PtSnS2Se2 (space group P3m1) was studied in r²SCAN+rVV10, where its K_0 equals 41 GPa.
ordered Sb2S1.5Se1.5 (space group Pmc2_1) was studied in PBE+D3(BJ), where its calculated electronic band gap equals 0.86 eV. In the lab, Sb2S1.5Se1.5 (alloy, Pnma) shows a band gap of 1.33 eV (nanostructure, optical absorption).
Cs2CdSeSO6 (space group R3m) (at 1.5 GPa) was studied in r2SCAN, where its unit-cell edge length a equals 5.725 Å, its c-axis lattice parameter equals 20.55 Å, its ρ equals 4.998 g cm⁻³, its nearest-neighbor distance averaged over all atoms equals 1.958 Å, its smallest first-neighbour distance of sulfur equals 1.540 Å and its longest S bond length in the first coordination shell equals 1.540 Å.
Within HSE06, V2WMoS8 (space group P-6m2) is found to have a highest spin magnetic moment among all atomic sites of 1.145 Bohr magnetons.
Within PBEsol, Mn2CoNiSb2 (space group R3m) (at 6 GPa) is found to have a volume strain ε_V of -3.940 %.
wurtzite GaP (space group P63mc) was studied in PBE (remark: doubtful), where its average ε_∞ equals 10.36. Measurements on GaP (cubic, F-43m) find an electronic permittivity of 9.11.
Within PBEsol, HfGeO4 (space group Cmmm) is found to have a hole effective mass (harmonic mean over directions) of 1.675 m_e.
Sn2NiCu5 (space group Amm2) (-2% (010) biaxial strain) was studied in PBEsol, where its N(E) within ~0.2 eV of E_F equals 0.388 states/eV per atom and its average in-plane stress (tensile positive) equals -3.003 GPa.